orthorhombic MgHN(110) surface (space group Ama2, #40), 8.8 Å thin film
functional: HISS
theoretical smallest valence-to-conduction band gap at the same k-point: 4.100 eV

tetragonal In2PSb (space group I-42d, #122)
functional: r2SCAN
theoretical smallest valence-to-conduction band gap at the same k-point: 0.417 eV

InGa3N4 (space group I-42m)
functional: HSE06
theoretical smallest valence-to-conduction band gap at the same k-point: 2.169 eV
lab value: InGa3N4 (alloy, P63mc): band gap 2.55 eV (film, 105 nm, 295 K, optical transmission)

monoclinic In2Ga2SSe3 (space group Pm, #6), two-dimensional structure, 2-layer-thick film
functional: HSEsol
theoretical smallest valence-to-conduction band gap at the same k-point: 2.041 eV

hexagonal scandium antimonide (ScSb) (space group P6_3/mmc, #194), (11-20) slab, 6.1 Å thin film
functional: HSE06
theoretical smallest valence-to-conduction band gap at the same k-point: 0.385 eV

rhombohedral germanium monosulfide (GeS) (space group R3m, #160), (11-20) slab, 5.6 Å thin film
functional: GLLB-SC
theoretical smallest valence-to-conduction band gap at the same k-point: 1.299 eV
lab value: bulk GeS (Pnma): smallest direct gap 1.7 eV (single crystal, 20 K, photoreflectance)

trigonal La2LuScO6(11-20) surface (space group P3m1, #156), 5.6 Å thin film
functional: HSE06
theoretical smallest valence-to-conduction band gap at the same k-point: 3.761 eV

AgGa2AsSe2 (space group I-4m2), (100) surface, 4.0 Å film
functional: HSE12
theoretical smallest valence-to-conduction band gap at the same k-point: 1.228 eV